Calculated properties

crystal	space group	experiment	method	remark	result
B2 iron monoaluminide	-	a = 2.908 Å (CsCl type, powder diffraction)	BLYP	-	a 2.899 Å
cubic silicon hexaboride	-	a = 4.13 Å (diffraction)	revPBE	-	a 4.152 Å
rhombohedral chromium tribromide	-	a = 6.27, c = 18.269 Å (rhombohedral layered, 300 K, hexagonal setting, X-ray powder diffraction)	rev-vdW-DF2	-	a 6.331 Å; c lattice constant 18.259 Å
CrB-type yttrium monosilicide	-	a = 4.25 Å (on the paper's own axes)	rVV10	-	a 4.296 Å; lattice constant b 10.584 Å; c lattice constant 3.852 Å
BaIrO3	Pm-3m	a = 4.101 Å (diffraction)	LDA	-	a 3.961 Å
orthorhombic cesium lead bromide	Pnma	a = 5.874 Å (perovskite, on the paper's own axes)	PBE0	-	a 8.486 Å; lattice constant b 11.831 Å; c lattice constant 8.196 Å
CoBr2	P-3m1	a = 3.728 Å (CdI2 type)	PBE0	-	a 3.770 Å; c lattice constant 6.962 Å
olivine-type Cd2GeO4	Pnma	a = 11.12, b = 6.57, c = 5.19 Å (diffraction, on the paper's own axes)	LAK	-	a 11.317 Å; lattice constant b 6.680 Å; c lattice constant 5.269 Å
Na2CdGe2Se6	Cc	-	r²SCAN0	-	a 7.659 Å; lattice constant b 13.237 Å; c lattice constant 12.169 Å; ∠(a, c) 98.59 degrees
scacchite (MnCl2)	R-3m	a = 3.711, c = 17.59 Å (scacchite, rhombohedral)	optB88-vdW	-	a 3.669 Å; c lattice constant 17.443 Å
Ca₄LaO(BO₃)₃ (lanthanum calcium oxyborate)	Cm	a = 8.168, b = 16.081, c = 3.63 Å (X-ray diffraction, on the paper's own axes)	B3LYP	-	a 8.213 Å; lattice constant b 16.228 Å; c lattice constant 3.655 Å; ∠(a, c) 101.41 degrees
LiNO₃ (lithium nitrate)	R3̄c	a = 4.692, c = 15.206 Å (calcite type (NaNO3 structure), hexagonal cell, 293 K)	r2SCAN	-	a 4.679 Å; c lattice constant 14.991 Å
Ca₃Al₂Si₃O₁₂ garnet	-	a = 11.851 Å (grossular, synthetic)	HSE06+D3	-	a 11.753 Å
K₂EuSiSe₅	P2₁/c	-	r²SCANh	-	a 11.713 Å; lattice constant b 9.903 Å; c lattice constant 8.938 Å; ∠(a, c) 91.62 degrees
1T-titanium disulfide	-	a = 3.41, c = 5.702 Å (298 K, powder X-ray diffraction)	optB86b-vdW	-	a 3.388 Å; c lattice constant 5.682 Å
ZnTe	F-43m	a = 6.1 Å (bulk)	revPBE+D3	-	a 6.054 Å
cubic pyrochlore silver antimonate	-	a = 10.32 Å (pyrochlore type, X-ray powder diffraction)	LDA	-	a 10.178 Å
K₃Ta₂AsSe₁₁	Cc	-	r2SCAN	-	a 15.054 Å; lattice constant b 13.191 Å; c lattice constant 10.043 Å; ∠(a, c) 100.00 degrees
RbFeMo₂O₈ (rubidium iron molybdate)	P3̄m1	a = 5.69, c = 7.48 Å	HSE06+D3	D3 may have made this false	a 5.665 Å; c lattice constant 7.354 Å
rock salt zirconium nitride	Fm3̄m	a = 4.61 Å (rock salt)	r²SCAN+D3	-	a 4.570 Å
YCu2	Imma	a = 4.308, b = 6.891, c = 7.303 Å (diffraction, on the paper's own axes)	MS2	-	a 4.252 Å; lattice constant b 6.814 Å; c lattice constant 7.220 Å
schafarzikite (FeSb₂O₄)	-	a = 8.609, c = 5.917 Å (tetragonal)	r²SCAN+U	-	a 8.694 Å; c lattice constant 5.916 Å
Na7Co2O6	C2/c	-	MS2	-	a 14.534 Å; lattice constant b 5.707 Å; c lattice constant 10.509 Å; ∠(a, c) 105.16 degrees
NbIr	P4/mmm	a = 2.848, c = 3.863 Å (diffraction)	OFR2	-	a 2.852 Å; c lattice constant 3.856 Å
TlInP₂Se₆	P1̄	-	PBE0	it relaxed far from the starting structure	a 6.531 Å; lattice constant b 8.220 Å; c lattice constant 12.261 Å; lattice angle α 103.41 degrees; ∠(a, c) 94.30 degrees; lattice angle γ 107.64 degrees
NdIr2	Fd-3m	a = 7.605 Å (C15 Cu2Mg type)	BEEF-vdW	-	a 7.718 Å
K3SbS4	Cmc21	a = 10.712, b = 11.289, c = 7.705 Å (diffraction, on the paper's own axes)	vdW-DF3-opt2	-	a 10.562 Å; lattice constant b 11.186 Å; c lattice constant 7.626 Å
C40 NbSi2	P6222	a = 4.819, c = 6.592 Å (hexagonal)	HSE06	-	a 4.794 Å; c lattice constant 6.531 Å
covellite copper(II) sulfide	P6₃/mmc	a = 3.79, c = 16.38 Å (covellite type (B18))	revPBE+D3	-	a 3.732 Å; c lattice constant 16.081 Å
Fe2As	P4/nmm	a = 3.627, c = 5.973 Å (Cu2Sb type)	HSE06	-	a 3.699 Å; c lattice constant 6.449 Å
Ca(OH)2	P-3m1	a = 3.58 Å	BLYP	-	a 3.656 Å; c lattice constant 5.211 Å
cubic perovskite europium titanate	-	a = 3.904 Å (cubic perovskite)	r2SCAN	-	a 3.899 Å